Within GW (G0W0@r²SCAN), AgCaP (P63/mmc) is found to have a computed band gap of 0.8 eV.
Within PBEsol, AlP (I4/m) (pressure: 1 GPa) is found to have a computed band gap of 0.0 eV. As measured, AlP (phase not stated) at ambient pressure has a band gap of 2.45 eV (approximate).
Within HISS, ZnTi2N (P63/mmc) (+2% isotropic strain within the (0001) plane) is found to have a computed band gap of 0.0 eV.
Within TPSS, TiHfS4 (Pmn21) is found to have a computed band gap of 0.5 eV.
Within DD-RSH-CAM, InGa5As6 (P31m) (-1.5% uniaxial strain along [11-20]) is found to have a computed band gap of 1.1 eV.
Within PBEsol, stannite-type InMn2CuSe4 (-2.25% isotropic strain within the (001) plane) is found to have a computed band gap of 0.8 eV.
Within GW (G0W0@r²SCAN), ZrS2 (R-3m) is found to have a computed band gap of 1.8 eV. Experiment gives ZrS2 (phase not stated) a band gap of 1.68 eV (single crystal, 298 K, indirect, E perpendicular to c, optical transmission).
Ba4SbCl5 (Immm) was studied in HSE06, where its computed band gap equals 1.9 eV.
Within HSE06, AuPdCa2 (Fm-3m) (-0.5% isotropic strain within the (110) plane) is found to have a computed band gap of 0.0 eV.
Within PBEsol+SOC, La4Au3Li (P4/mmm) is found to have a computed band gap of 0.0 eV.
Within HSE06, CuCaSr2 (P4mm) (with the lattice vectors of Sr2CaAu) is found to have a computed band gap of 0.0 eV.
Zn2CdMg (I4/mmm) (with the lattice vectors of MgAuZn2) was studied in HSE06, where its computed band gap equals 0.0 eV.
Ta2SiC (Immm) was studied in PBEsol, where its computed band gap equals 0.0 eV.
AlB4N3P2 (Cm) was studied in HSE06, where its computed band gap equals 0.0 eV.
BaB2GeO6 (R-3) (+1.5% uniaxial strain along [0001], other dimensions held) was studied in HSE06, where its computed band gap equals 6.1 eV.
Within HSE06, zinc blende BeTe ([001] axis strained uniaxially by -1.5%) is found to have a computed band gap of 2.5 eV. In experiments on unstrained BeTe (zinc blende, F-43m), the band gap is 2.8 eV (300 K, indirect, optical reflection).
TaAlO4 (C2/c) was studied in r2SCAN (remark: doubtful), where its computed band gap equals 4.1 eV.
Within HSE06, BN (F-43m) (+2.4% biaxial strain in the (110) plane, other dimensions held) is found to have a computed band gap of 5.7 eV. In the lab, unstrained BN (cubic, F-43m) shows a band gap of 6.4 eV.
WNi4 (I4/m) (+1.2% uniaxial strain along [110]) was studied in HSE06, where its computed band gap equals 0.0 eV.
Cu5Ge (R32) (+0.8% isotropic strain within the (0001) plane) was studied in HSE06, where its computed band gap equals 0.0 eV.
Within r2SCAN, Ta2O5 (Cmmm) (+1.6% isotropic strain within the (010) plane) is found to have a computed band gap of 2.5 eV. In experiments on Ta2O5 (phase not stated), the band gap is 4.0 eV (n-type).
Within DD-r²SCANH, OsSrNa2O6 (Fm-3m) is found to have a computed band gap of 2.8 eV.
CuSr2O2I (R-3m) was studied in LDA, where its computed band gap equals 2.4 eV.
GaS (R-3m) (-2% uniaxial strain along [11-20]) was studied in HSE06+D3(BJ), where its computed band gap equals 2.4 eV. In experiments on GaS (3-layer polytype, R-3m), the band gap is 2.55 eV (film, room-temperature photoluminescence).